Computed values

When rutile SnO2 in P42/mnm is calculated with r2SCAN+rVV10, the calculated band gap is 1.57 eV. In the lab, it shows a band gap of 3.6 eV (bulk).
When rhombohedral yttrium oxyfluoride is calculated with HSE06, the calculated band gap is 6.74 eV. In experiments on it, the band gap is 7.2 eV (powder).
We ran r2SCAN on rock-salt lithium chloride and found that its calculated band gap is 7.29 eV. As measured, it has a band gap of 9.4 eV (rock salt, mostly low-temperature values).
We ran HSE06@PBE on low cristobalite (silica) and found that its calculated band gap is 7.41 eV. Experimentally, SiO2 (amorphous) has a band gap of 8.9 eV (approximate).